DFT results

alpha-MnTe [P63/mmc] | DFT (PBE) | ΔE_f: -0.17 eV atom⁻¹; vs experiment: formation enthalpy -111.3 kJ/mol (powder, 298 K, calorimetry)
ordered Al0.5Ga0.5As [Pmn21] | GFN1-xTB (tight binding) | ΔE relative to the Pm configuration: -1.333 meV/atom
alpha-SnS [Pnma], -1.2% biaxial strain in the (100) plane | DFT (r2SCAN) | computed E_gap: 0.98 eV; vs experiment: unstrained SnS (orthorhombic, Pnma): band gap 1.1 eV (approximate)
RbK5Br6 [C2/m] | PBE+D3(BJ) (remark: without LO-TO splitting) | highest Γ-point phonon frequency: 146 cm^-1